{"compound": "Cd2Hg2ZnSe5", "space_group": "R3m", "method": "r²SCAN", "remark": "doubtful: the gap is so narrow that the bands may be crossed or inverted", "calculated band gap [eV]": 0.13}
{"compound": "Ag4Mg3Zr", "space_group": "P4/mmm", "method": "LDA", "density of states within about 0.2 eV of the Fermi level [states/eV per atom]": 0.529}
{"compound": "AgBiK2Rb3Sb", "space_group": "R3m", "method": "r2SCAN+SOC", "volume [Å³/atom]": 40.3}
{"compound": "GeHfSiZr3", "space_group": "C2", "method": "r²SCAN", "density of states within about 0.4 eV of the Fermi level [states/eV per atom]": 0.497, "highest zone-centre vibration of the computed cell [cm⁻¹]": 325.3, "energy of mixing from Hf4GeSi and Zr4GeSi in the I422 structure [meV/atom]": 2.333}
{"compound": "B2CaCo2O", "space_group": "I4/mmm", "method": "GGA-PBEsol", "volume [Å³/atom]": 10.1}
{"compound": "BiInS3", "space_group": "R-3", "method": "DD-r2SCANH", "calculated band gap [eV]": 2.00, "lab value": "BiInS3 (Pnma): band gap = 1.3 eV (film, 500 nm, optical absorption)"}
{"compound": "AuCu2Hf3", "space_group": "P4/mmm", "method": "GGA-PBEsol", "energy of formation [eV/atom]": -0.22}
{"compound": "Nb2MoAl", "space_group": "P42/mmc", "method": "SCAN+rVV10", "remark": "doubtful: it includes the strain energy of another functional's geometry", "energy of formation [eV/atom]": -0.23}
{"compound": "Co4FeMn3", "space_group": "Im-3m", "method": "GGA-PBEsol", "volume [Å³/atom]": 11.1}
{"compound": "CdS2TeZn2", "space_group": "P3m1", "method": "r²SCAN", "lowest optical phonon at the zone centre (negative if imaginary) [cm⁻¹]": 44.38, "mean lattice thermal conductivity at 300 K [W/(m K)]": 8.146, "lattice thermal conductivity across the c axis at 300 K [W/(m K)]": 8.334, "lattice thermal conductivity along the c axis at 300 K [W/(m K)]": 7.770, "mean lattice thermal conductivity at 300 K with a single isotope of each element [W/(m K)]": 8.416}
{"compound": "CdCu2GeS2Te2", "space_group": "Fmm2", "method": "SevenNet-l3i5 (machine-learned potential)", "shear modulus (Hill average) [GPa]": 15.96, "Young's modulus (Hill average) [GPa]": 43.76, "Poisson's ratio (Hill average)": 0.371, "longitudinal speed of sound in a polycrystal [km/s]": 3.828, "transverse speed of sound in a polycrystal [km/s]": 1.733, "elastic Debye temperature [K]": 199.8}
{"compound": "AlCuV2", "space_group": "P4/mmm", "method": "HSE", "lowest optical phonon at the zone centre (negative if imaginary) [cm⁻¹]": 192.5}
{"compound": "A15 GaV3", "system": "-1.5% biaxial strain parallel to (001)", "method": "LDA", "density of states within about 0.2 eV of the Fermi level [states/eV per atom]": 1.581, "energy relative to the unstrained cell [meV/atom]": 1.835, "mean in-plane stress, positive in tension [GPa]": -2.019}
{"compound": "Au2CdPd6Zn3", "space_group": "I4mm", "method": "r²SCAN", "density of states within about 0.4 eV of the Fermi level [states/eV per atom]": 0.236}
{"compound": "LiSSb", "space_group": "P21/m", "method": "GGA-PBEsol", "remark": "without LO-TO splitting", "top optical phonon [cm-1]": 399}
{"compound": "KNaCu2Se2", "space_group": "P-3m1", "method": "LDA", "energy of formation [eV/atom]": -0.63}
{"compound": "AcGaO4Sr", "space_group": "I4mm", "method": "MACE-MPA-0 (machine-learned potential)", "energy of formation [eV/atom]": -2.84}
{"compound": "O4SnZr", "space_group": "Cmmm", "system": "external pressure of 8 GPa", "method": "rigid-ion Morse (force field)", "remark": "without LO-TO splitting", "top optical phonon [cm-1]": 944}
{"compound": "LiTe2Y", "space_group": "P3m1", "method": "PET-OMat-S (machine-learned potential)", "energy of formation [eV/atom]": -1.31}
{"compound": "Cs2H5Na3", "space_group": "C2/m", "method": "r²SCAN", "lattice constant a [Å]": 13.33, "lattice constant b [Å]": 3.956, "lattice constant c [Å]": 9.397, "density [g/cm³]": 2.741, "mean distance to the nearest neighbour [Å]": 2.481, "β of the conventional cell [°]": 123.8}
{"compound": "AlCTi2Y", "space_group": "P4/mmm", "method": "LDA", "transverse speed of sound in a polycrystal [km/s]": 4.486, "elastic Debye temperature [K]": 580.7}
{"compound": "AlIn3S6", "space_group": "Cm", "method": "mBJ", "remark": "doubtful", "hole mass (harmonic mean over directions) [m_e]": 1.142}
{"compound": "CaS4Sr3", "space_group": "P4/mmm", "method": "GGA-PBEsol", "static permittivity": 12.4}
{"compound": "Au3Ru", "space_group": "Pm-3m", "system": "in the unit cell of RuPt3", "method": "r²SCAN", "density of states within about 0.2 eV of the Fermi level [states/eV per atom]": 1.167, "mean Fermi velocity [10⁵ m/s]": 2.879, "Drude plasma energy (mean over directions) [eV]": 4.649, "resistivity times mean free path, ρλ (mean over directions) [10⁻¹⁶ Ω m²]": 8.766}